Simulation summary

r²SCANh gives rock-salt BaO (Fm-3m) a volume of 21.2 Å3/atom. r²SCAN+rVV10 predicts that PaBiSb (P4/nmm) has a calculated density of 11.05 g/cm3, an energy relative to competing phases of 18 meV atom⁻¹, an energy of cohesion of 4.53 eV atom⁻¹ and a density of states at the Fermi level of 0.75 per eV per atom. DFT (PBE) predicts that orthorhombic MgSO4 (Cmcm) has a ΔE_f of -1.92 eV atom⁻¹. When it is measured, the formation enthalpy is -2.2195 eV/atom (298 K). r²SCAN+rVV10 gives monoclinic GdCBr (C2/m) a ΔE_f of -1.27 eV atom⁻¹. r²SCAN+U+rVV10 predicts that tetragonal Sr2CrWO6 (I4/m) has a ΔE_f of -2.75 eV atom⁻¹. HSE06+D3 predicts that trigonal Bi2Ge2TeSe4 (P-3m1) has a ΔE_f of -0.29 eV atom⁻¹. DFT (PBE) gives cubic Nb9Ru4Os3 (Pm-3m) a bulk modulus B_0 of 238 GPa. r2SCAN meta-GGA predicts that tetragonal Ca4SbPO (I4mm) has a ΔE_f of -1.88 eV atom⁻¹. DD-r²SCANH predicts that NaBeBP2 (I-4m2) has a bandgap difference (lowest direct − fundamental, DD-r2SCANH) of 0.09 eV. r2SCAN meta-GGA gives hexagonal KCo4O8 (P63/mmc) (remark: the magnetic order is undecided) a site magnetic moment (max.) of 0.90 μ_B, a J_s of 0.00 T, an unsigned degree of spin polarisation at E_F of 0.0 % and a ferromagnetic stabilization energy relative to the lowest competing magnetic order of -11 meV per magnetic atom. DFT (PBE) predicts that tetragonal La2Cu2In (P4/mbm) has a computed band gap E_g of 0.00 eV. DFT (PBE) predicts that cubic MnTi2O4 (Fd-3m) has a volume of 11.3 Å3/atom. r2SCAN meta-GGA gives tetragonal TiVSi (P4/nmm) a volume of 14.4 Å3/atom. r2SCAN meta-GGA predicts that SrCaSn (P-62m) has a volume of 35.1 Å3/atom. Experimentally, SrCaSn (Pnma) has a volume of 35.12 Å³/atom (diffraction). r2SCAN meta-GGA gives hexagonal LaMn2Ni3 (P6/mmm) a net spin moment of 1.44 μB/atom. r2SCAN meta-GGA gives rutile-type ZnF2 a computed band gap E_g of 4.28 eV. Measurements on it find a band gap of 7.0 eV. a test of r²SCAN's magnetic order (no splitting calculated) predicts that tetragonal ZnFeCrO4 (P-4m2) has a HSE06-calculated average altermagnetic (AM) splitting of opposite-spin bands of 0.000 eV. DFT (PBE) gives tetragonal Ta3Co5B2 (P4/mbm) a volume of 11.5 Å3/atom. r2SCAN meta-GGA predicts that tetragonal ScCoSn (P42/mmc) (element: Sn) has a range of ¹¹⁹Sn Mössbauer isomer shifts across sites of 0.00 mm/s and a ΔE_Q(¹¹⁹Sn) of 1.61 mm/s. r2SCAN meta-GGA predicts that triclinic Cs3Fe4(PO4)4 (P1) has a volume of 17.1 Å3/atom. DFT (PBE) gives K2CuP (Cmcm) a volume of 26.9 Å3/atom. r2SCAN meta-GGA gives PbFCl-type EuBrF a calculated density of 6.46 g/cm3, an energy relative to competing phases of -60 meV atom⁻¹ and an energy of cohesion of 4.75 eV atom⁻¹. HSE06+D3 predicts that triclinic CsWOF5 (P1) has a net spin moment of 0.00 μB/atom. r²SCAN+rVV10 predicts that tetragonal Tl2MgNiCl6 (P4/mmm) has a volume of 23.0 Å3/atom.